Simulation summary

When AlTa3C2 (P6_3/mmc) (uniaxial strain ∥ [0001]: +1.5%) is calculated with DFT (LDA), the volume is 13.0 Å³/atom. When unstrained AlTa3C2 (P63/mmc) is measured, the volume is 13.18 Å³/atom (293 K, diffraction).
When Zn2CdS3 (P3m1) is calculated with PET-OMAD-S (machine-learned potential), the volume is 21.0 Å³/atom.
We ran MACE-MPA-0 (machine-learned potential) on Sn2Ge3SiN8 (C2/m) and found that its volume is 11.0 Å³/atom.
We ran DFT-PBEsol on CoMn (R-3m) (remark: doubtful) and found that its volume is 10.1 Å³/atom.